Calculations on Cs2Na2Tc2O11P2 (P-1) with HSE yield a total magnetic moment per atom of 0.00 μB per atom.
With r²SCAN+U, we obtain for CuFeO2 (cuprous ferrite) (Amm2) a mean atomic volume of 10.3 Å³ per atom. In experiments on CuFeO2 (R-3m), the volume is 11.41 Å³/atom (diffraction).
With r²SCAN+rVV10, we obtain for ZnCu2As2 (R-3m) a mean atomic volume of 17.8 Å³ per atom.
Calculations on Li3O (P-3m1) with r²SCAN yield a mean atomic volume of 11.3 Å³ per atom.
Calculations on BaPbGa2O5 (P2) (no spin) with r²SCAN+U yield a mass per unit volume of 6.84 g cm⁻³.
Calculations on HfMn2F12 (R-3) with r²SCAN+U yield a compression modulus of 9 GPa.
With r²SCAN+U, we obtain for ZnNiGeO4 (P4122) a mean atomic volume of 10.2 Å³ per atom.
With r²SCAN+rVV10, we obtain for VCu2Bi (P-3) a formation energy from the elements of 0.03 eV per atom.